Simulation summary

Compound & Space group & expt. & Theory & Shear modulus [GPa] & Young modulus [GPa] \\
\hline
SrCu2Ge2 & I4/mmm & - & r²SCAN+rVV10 & 50 & 124 \\
RuBa$_4$O$_6$ & R$\bar{3}$c & - & r2SCAN & 41 & 105 \\
Sn$_3$RhCo$_3$Ge$_3$Te$_6$ & R3 & - & r2SCAN & 59 & 143 \\
Cs$_5$NiO$_6$ & P$\bar{1}$ & - & r²SCAN+U & 9 & 24 \\
Ga8ON7 & P3m1 & - & r2SCAN & 94 & 241 \\
HfCuTlSe$_3$ & Cmcm & - & r²SCAN+rVV10 & 27 & 68 \\
AcLa$_2$Po$_3$ & P$\bar{3}$m1 & - & r2SCAN & 17 & 45 \\
LiCaAg2SnBi & P-4m2 & - & r2SCAN & 18 & 47 \\
ZnAgSe$_2$ & P$\bar{4}$m2 & - & r2SCAN & 14 & 38 \\
ZnSi$_4$C$_4$ & P$\bar{3}$m1 & - & r2SCAN & 67 & 180 \\
HgZnSn2P4 & I-4 & - & r2SCAN & 38 & 96 \\
Rb12BaSn5I12 & P3m1 & - & r2SCAN & 7 & 17 \\
AlGe2Si2As & Pmn21 & - & r²SCAN+rVV10 & 55 & 136 \\
Cu$_7$Bi$_8$AgO$_8$Se$_2$S$_6$ & Pmm2 & - & r²SCAN+rVV10 & 37 & 98 \\
Ir$_2$Rh$_3$Sr$_2$B$_4$ & F222 & - & r2SCAN & 96 & 244 \\
β-barium tetraborate & - & - & r2SCAN & 127 & 307 \\
Zn$_3$CdSe$_4$ & Pmn2$_1$ & - & r²SCAN+rVV10 & 24 & 64 \\
TaHfC$_2$ & R$\bar{3}$m & TaHfC2 (alloy, Fm-3m): Young's modulus = 523.8 GPa & r2SCAN & 220 & 529 \\
titanium monoselenide & P$\bar{6}$m2 & - & r²SCAN+D4 & 88 & 214 \\
Hg$_2$SbOF$_6$ & Fd$\bar{3}$m & - & r²SCAN+rVV10 & 20 & 54 \\
BaTl$_4$S$_7$ & Pmn2$_1$ & - & r2SCAN & 6 & 17 \\
Ba4HgSi & P21/m & - & PBEsol & 9 & 23 \\
η-Sn$_4$Au & Ccce & Sn4Au (phase not stated): Young's modulus = 71.1 GPa (polycrystal, resonance) & r2SCAN & 16 & 45 \\
copper dialuminide & Immm & CuAl2 (I4/mcm): shear modulus = 41.4 GPa (4.2 K, ultrasonic pulse-echo), Young's modulus = 110 GPa & r2SCAN & 35 & 96 \\